Computed values

When Cd₂Al₂Se₃Te₂ in P-3m1, No. 164 is calculated with PET-OMAD-S+D3(BJ) (machine-learned potential), the lowest Γ-point phonon frequency excluding acoustic modes (imaginary reported as negative) is 28.72 cm^-1.
We ran revM06 on ordered KSe₀.₅S₀.₅ in P6₃mc, No. 186 and found that its calculated minimum direct band gap is 3.818 eV.
We ran PET-OMat-S (machine-learned potential) on Cu₂RhAl₃ in Cmmm, No. 65 and found that its GH is 50.75 GPa, its Young's modulus (Voigt–Reuss–Hill average) is 135.6 GPa, its Voigt-Reuss-Hill Poisson ratio ν_VRH is 0.336, its longitudinal wave speed cL in a polycrystal is 5.651 km s⁻¹, its transverse elastic wave velocity in the polycrystal is 2.808 km s⁻¹ and its Debye temperature from elastic wave velocities is 395.3 K.
When CuY3N in Pm-3m is calculated with DFT-LDA, the volume is 20.0 Å^3/atom.
When AgZnSO₄F in C2/c, No. 15 is calculated with PBEsol+D3, the electron effective mass m* is 0.43 m_e.
We ran r²SCAN on ordered GaP₀.₆As₀.₄ in R3m, No. 160 and found that its D_calc is 4.628 g/cm3, its average nearest-neighbor distance ⟨dNN⟩ is 2.377 Å, its a is 3.915 Å, its length of lattice vector c is 47.95 Å and its mean distance d_avg of the 4 nearest atoms from the Ga site is 2.398 Å.
When LaScCu₂O₄ in P-3m1, No. 164 is calculated with r²SCAN, the lowest Γ-point phonon frequency excluding acoustic modes (imaginary reported as negative) is 36.57 cm^-1, the mean clamped-ion dielectric constant is 5.148, the directionally averaged long-wavelength refractive index is 2.269 and the birefringence n∥ − n⊥ relative to the optic axis is -0.143.
We ran r²SCAN on Ga3AlN2P2 in P3m1 (on the lattice of Ga3AlN2As2) and found that its average nearest-neighbor distance ⟨dNN⟩ is 2.104 Å and its mean distance d_avg of the 4 nearest atoms from the P site is 2.323 Å.
We ran r²SCAN on CaLaPd₂As₂ in P-3m1, No. 164 and found that its electrical resistivity at 300 K is 20.8 μΩ-cm.
When LaRhCo2 in R-3m is calculated with HSE, the average DOS within approximately ±0.2 eV of the Fermi level is 0.385 states/eV per atom, the spin polarisation near the Fermi level is -2.05 % and the maximum atom-resolved spin moment is 2.081 Bohr magnetons.
When silver hydride in P6₃/mmc, No. 194 is calculated with vdW-DF3-opt1, the volume is 10.1 Å^3/atom.
We ran GGA-PBEsol on Pt₃B₂ in R-3c, No. 167 and found that its electrical resistivity at 300 K is 9.8 μΩ-cm.
When TiPtO₄ in I4₁md, No. 109 (on the lattice of SnPtO4) is calculated with HSE, the average nearest-neighbor distance ⟨dNN⟩ is 1.991 Å and the mean distance d_avg of the 6 nearest atoms from the Ti site is 2.001 Å.
We ran PET-OMat-S (machine-learned potential) on zinc indium selenide in P-42m, No. 111 (+2% biaxial strain in the (001) plane) (remark: without LO-TO splitting) and found that its highest Γ-point phonon frequency is 195 cm^-1.
When HfWGaC in P-3m1, No. 164 is calculated with GGA-PBEsol, the bulk modulus B is 185 GPa.
We ran r²SCAN on ZrPd₃Au₂ in Cmmm, No. 65 (+2% biaxial strain in the (001) plane) and found that its average DOS within approximately ±0.2 eV of the Fermi level is 0.315 states/eV per atom, its strain energy Es is 7.606 meV/atom and its average in-plane normal stress (+ tensile, − compressive) is 3.537 GPa.
We ran HSE12s on Ti₂ZnN MAX phase and found that its calculated energy gap is 0.00 eV.
When wurtzite-derived beryllium silicon nitride (-1.6% biaxial strain in the (001) plane) is calculated with GGA-PBEsol, the volume is 8.1 Å^3/atom. As measured, unstrained BeSiN2 (Pna21) has a volume of 8.36 Å³/atom (diffraction).
When RbMgSbBr₆ in P312, No. 149 is calculated with r²SCAN, the calculated energy gap is 3.35 eV.
When Ti2RhSi2 in P4/mbm is calculated with GGA-PBEsol (remark: doubtful), the phonon-limited in-plane resistivity ρab at room temperature is 159.6 μΩ-cm, the c-axis ρe-ph at room temperature is 42.16 μΩ-cm, the electron-phonon coupling constant λ is 0.264 and the mean free path of electrons at room temperature is 4.048 nm.
When TiRuRh₂ in P4/mmm, No. 123 is calculated with DFT-LDA, the formation energy per atom is -0.50 eV per atom.
We ran rVV10 on IBr₃Cl₄ in Pm, No. 6 and found that its average distance from I to the nearest atom is 2.464 Å and its average distance from Br to the nearest atom is 2.315 Å.
We ran HSE on silicon carbide in P3m1, No. 156 and found that its volume is 10.3 Å^3/atom. Experimentally, SiC (R3m) has a volume of 10.33 Å³/atom (diffraction).
When VIrPd in P6₃/mmc, No. 194 (on the lattice of VIrCo) is calculated with HSE (remark: without LO-TO splitting), the highest Γ-point phonon frequency is 366 cm^-1.
When ZrTiPbN2 in Cmcm (on the lattice of ZrTiPbO2) is calculated with HSE, the calculated energy gap is 0.00 eV.
When TaZrCN in P63mc is calculated with MACE-MPA-0 (machine-learned potential), the bulk modulus B is 277 GPa.
When RuIr in P4/nmm, No. 129 is calculated with revTPSS, the volume is 13.8 Å^3/atom.
When MgBe₂ZnSe₂S₂ in P2, No. 3 is calculated with r²SCAN, the static dielectric constant is 8.1.
We ran PBEsol+SOC on NbInO₂ in R-3m, No. 166 and found that its average DOS within approximately ±0.2 eV of the Fermi level is 0.503 states/eV per atom.
We ran HSE on La₂Ru₄ZnSn₃ in P-4m2, No. 115 (on the lattice of La2Ru4ZnGe3) and found that its average DOS within approximately ±0.2 eV of the Fermi level is 0.299 states/eV per atom.
We ran HSE on TiVSi in P4/nmm, No. 129 (-2% uniaxial strain along [100]) and found that its average DOS within approximately ±0.2 eV of the Fermi level is 0.395 states/eV per atom, its strain energy Es is -1.732 meV/atom and its uniaxial stress (tension positive) is 1.208 GPa.
When Sc₂AsO₂ in I4/mmm, No. 139 is calculated with SevenNet-l3i5 (machine-learned potential), the volume is 14.8 Å^3/atom.